TaSI2 (C2/m)
functional: HSE06+D3
computed band gap E$_g$: 1.20 eV

Rh$_2$HfSn (Fm$\bar{3}$m, no. 225)
functional: r2SCAN meta-GGA
computed band gap E$_g$: 0.00 eV

TbTc$_2$Si$_2$ (I4/mmm, no. 139)
functional: r2SCAN meta-GGA
remark: 4f levels left out
computed band gap E$_g$: 0.00 eV

NaRu$_2$P$_2$ (I4/mmm, no. 139)
functional: r2SCAN+rVV10
computed band gap E$_g$: 0.00 eV

ZrTiN2Br2 (P2/c)
functional: HSE06 hybrid DFT
computed band gap E$_g$: 2.18 eV

BaGd2CoO5 (Immm)
functional: r2SCAN+U
computed band gap E$_g$: 2.35 eV

phenacite (beryllium silicate)
functional: an optimally tuned hybrid
computed band gap E$_g$: 9.93 eV
lab value: band gap 8.5 eV (single crystal, 300 K, estimate from VUV reflection and luminescence excitation spectra)

SrHgO2 (R-3m)
functional: HSE06 hybrid DFT
computed band gap E$_g$: 4.01 eV

Co$_4$P$_6$N$_{12}$S (I$\bar{4}$3m, no. 217)
functional: HSE06 hybrid DFT
computed band gap E$_g$: 4.14 eV

SrPdO$_2$ (P4/mmm, no. 123)
functional: HSE06 hybrid DFT
computed band gap E$_g$: 0.36 eV

BaAs$_4$O$_7$ (P6/mmm, no. 191)
functional: HSE06 hybrid DFT
computed band gap E$_g$: 1.68 eV

CsAs4O6F (P6/mmm)
functional: HSE06 hybrid DFT
computed band gap E$_g$: 4.71 eV

NaGe2N3 (Cc)
functional: HSE06 hybrid DFT
computed band gap E$_g$: 2.85 eV

LiNdSe$_2$ (I4$_1$/amd, no. 141)
functional: HSE06 hybrid DFT
remark: 4f levels left out
computed band gap E$_g$: 2.22 eV

orthorhombic barium indate
functional: DD-r2SCANH with spin-orbit coupling
computed band gap E$_g$: 3.09 eV
lab value: optical gap 2.94 eV (at an unstated temperature, by diffuse reflectance spectroscopy, on a polycrystal)

MgRh$_3$Te$_6$ (Pc, no. 7)
functional: r2SCAN meta-GGA
computed band gap E$_g$: 0.00 eV

3R-tungsten diselenide (R3m, no. 160)
functional: optB86b-vdW
computed band gap E$_g$: 1.00 eV
lab value: WSe2 (P63/mmc): band gap 1.22 eV (indirect)

Sr$_{13}$Ti$_{12}$GeO$_{39}$ (R$\bar{3}$, no. 148)
functional: HSE06 hybrid DFT
computed band gap E$_g$: 3.44 eV

UNbO$_5$F (P$\bar{1}$, no. 2)
functional: HSE06 hybrid DFT
computed band gap E$_g$: 3.78 eV

rocksalt rubidium iodide (Fm$\bar{3}$m, no. 225)
functional: HSE06 hybrid DFT
computed band gap E$_g$: 4.93 eV
lab value: optical gap 5.7 eV (lowest absorption peak)

half-Heusler LiInGe (F$\bar{4}$3m, no. 216)
functional: r2SCAN+rVV10
computed band gap E$_g$: 0.00 eV

SrCdSnS4 (I-4)
functional: HSE06 hybrid DFT
computed band gap E$_g$: 2.60 eV
lab value: SrCdSnS4 (orthorhombic): band gap 2.05 eV

Mo5SiSb2 (I4/mcm)
functional: r2SCAN meta-GGA
computed band gap E$_g$: 0.00 eV

CuAlBr4 (P-42c)
functional: HSE06 hybrid DFT
computed band gap E$_g$: 3.97 eV
lab value: optical gap 4.39 eV (powder, diffuse reflectance onset)